DFT results

Task: estimate the HISS result for Ta3Se12I [P4/mnc].
Answer: cell volume per atom 28.4 Å³ per atom

Task: estimate the SOGGA11 result for Rb2OsF2Cl4 [C2/m].
Answer: theoretical largest energy gap near the Fermi level 1.631 eV and theoretical HOMO-LUMO gap 0.310 eV

Q: What does MACE-MPA-0 (machine-learned potential) give for Cu substituting for Hg (site 3 of 5) in CdHg5Te6 [P1] (1 in 10)?
A: The substitutional energy is 0.18 eV.

Q: What does r2SCAN meta-GGA give for the (001) facet of Ir2Rh [I4_1/amd] (d_slab = 17.2 Å)?
A: The theoretical energy band gap is 0.00 eV.

Q: What does GGA-PBEsol give for a thin film exposing the (110) face of MoPtPd (approximately 11 Å thick, indexed in the ordered unit cell, with Ag on the outermost Pd sites)?
A: The average DOS within approximately ±0.2 eV of the Fermi level is 0.687 states/eV per atom.

Task: estimate the HSE06 hybrid DFT result for the (10-10) facet of Pd2NiSb6 [P-31m] (d_slab = 22.9 Å) (remark: doubtful: it includes the strain energy of another functional's geometry).
Answer: surface formation energy 0.72 J m-2

Q: What does GGA-PBEsol give for Cd_Cu in Pd5AuCu2 [I4/mmm] (25% Cd doping)?
A: The average DOS within approximately ±0.4 eV of the Fermi level is 0.836 states/eV per atom.

Q: What does HSE12 give for Pd_Ir (site 4 of 4) in VIr8Ni2 [P-1] (1/24 substitution)?
A: The average DOS within approximately ±0.4 eV of the Fermi level is 0.601 states/eV per atom.

Q: What does r2SCAN meta-GGA give for the (11-20) facet of corundum-type Ti2O3 (d_slab = 10.1 Å) (remark: doubtful: the gap is so narrow that the bands may be crossed or inverted)?
A: The theoretical energy band gap is 0.07 eV.
When bulk Ti2O3 (corundum, R-3c) is measured, the band gap is 0.1 eV (earlier experiment).

Q: What does r2SCAN meta-GGA give for neutral v_O (site 10 of 12) in W2CrTeO12 [P1] (32-atom host supercell, chemical potentials taken from the elemental phases)?
A: The formation energy E_f is 2.00 eV.

Task: estimate the optPBE-vdW result for neutral S_i in HfZrS4 [C2/c] (36-atom host supercell, chemical potentials taken from the elemental phases) (remark: doubtful: it includes the strain energy of another functional's geometry).
Answer: formation energy E_f 1.35 eV

Q: What does r2SCAN+SOC give for TiMo2TaS8 [P-6m2]?
A: The average DOS within approximately ±0.4 eV of the Fermi level is 0.287 states/eV per atom.

Task: estimate the DFT-LDA result for Ge7C [P-43m].
Answer: theoretical energy band gap 0.00 eV

Task: estimate the PET-OMAD-S (machine-learned potential) result for neutral Pt_i in Ba6IrPtAu2 [R3] (30-atom host supercell, chemical potentials taken from the elemental phases).
Answer: formation energy E_f -0.86 eV

Task: estimate the HSE06 hybrid DFT result for Zn_Cu in SrCuAs [P6_3/mmc] (1/8 substitution).
Answer: theoretical HOMO-LUMO gap 0.000 eV

Task: estimate the BLYP+D3 result for Cd3ZnO4 [Cmmm].
Answer: cell volume per atom 13.2 Å³ per atom

Q: What does HSE06 hybrid DFT give for neutral v_O (next to 2 Ti) in Ba3Ti2PbO9 [P-3m1] (30-atom host supercell, chemical potentials taken from the elemental phases) (remark: doubtful: it includes the strain energy of another functional's geometry)?
A: The formation energy E_f is 1.57 eV.

Task: estimate the r2SCAN meta-GGA result for neutral Pb_i in NaAuPbTe2 [P-1] (30-atom host supercell).
Answer: largest host-atom relaxation distance 2.243 angstrom

Task: estimate the r2SCAN+rVV10 result for the (001) surface of Ca3CrN3 [Cmcm] (12.5 Å film) (remark: doubtful: it includes the strain energy of another functional's geometry).
Answer: surface formation energy 0.99 J m-2

Task: estimate the GGA-PBEsol result for the (110) facet of La8AgCu2 [C2/m] (d_slab = 9.9 Å).
Answer: surface formation energy 0.97 J m-2

Task: estimate the HSE06 hybrid DFT result for the (100) facet of MgCd2SSe2 [Immm] (d_slab = 7.8 Å).
Answer: surface formation energy 0.53 J m-2

Q: What does DFT-LDA give for Sb_Se (site 5 of 5) in Ga8Te3Se5 [P3m1] (6.67% Sb doping) (remark: doubtful)?
A: The net spin magnetization integrated over the cell is 0.070 μ_B and the maximum spin magnetic moment on a single atom is 0.031 μ_B.

Q: What does r2SCAN meta-GGA give for the (10-10) facet of Hf2ZnC [P6_3/mmc] (d_slab = 8.4 Å)?
A: The surface formation energy is 2.11 J m-2.

Q: What does r2SCAN meta-GGA give for the (10-11) facet of Fe3AlGe [R-3m] (d_slab = 16.8 Å) (remark: doubtful)?
A: The surface formation energy is 1.78 J m-2.

Q: What does HSE06 hybrid DFT give for neutral Au_Pt (site 2 of 2) in Pt4AuZn10 [C2/m] (45-atom host supercell)?
A: The average DOS within approximately ±0.4 eV of the Fermi level is 0.280 states/eV per atom.

Task: estimate the HISS+SOC result for the (100) facet of Hg5S3Se2 [C2] (d_slab = 18.9 Å).
Answer: ionization potential 6.50 eV

Task: estimate the PBEsol+DMFT result for As_Ge in CoGaGe [Pnma] (25% As doping).
Answer: maximum dynamically screened moment of a d shell in the paramagnetic state 0.136 μ_B and maximum instantaneous local moment of a d shell 1.365 μ_B

Q: What does OFR2 give for Ru_Fe (14-fold site) in TiTa2Fe3 [P4/mmm] (1/12 substitution)?
A: The average DOS within approximately ±0.4 eV of the Fermi level is 0.685 states/eV per atom, the spin polarisation near the Fermi level is 60.30 %, the net spin magnetization integrated over the cell is 7.233 μ_B and the maximum spin magnetic moment on a single atom is 1.247 μ_B.

Task: estimate the r2SCAN+D3(BJ)-ATM result for the (11-20) facet of Zn2In2O5 [R3m] (d_slab = 5.2 Å).
Answer: ionization potential 5.53 eV

Task: estimate the r2SCAN+D3(BJ)-ATM result for Pd substituting for Al in delafossite CuAlO2 [R-3m] (1 in 13).
Answer: net spin magnetization integrated over the cell 1 μ_B and maximum spin magnetic moment on a single atom 0.674 μ_B

Task: estimate the r2SCAN meta-GGA result for N_C in Pb2CGe [R3m] (14.3% N doping).
Answer: average DOS within approximately ±0.4 eV of the Fermi level 0.289 states/eV per atom

Q: What does r2SCAN meta-GGA give for neutral v_Ba (10-fold site) in NaBa2Ni3O6 [Fmmm] (24-atom host supercell, chemical potentials taken from the elemental phases) (remark: doubtful)?
A: The formation energy E_f is 7.35 eV.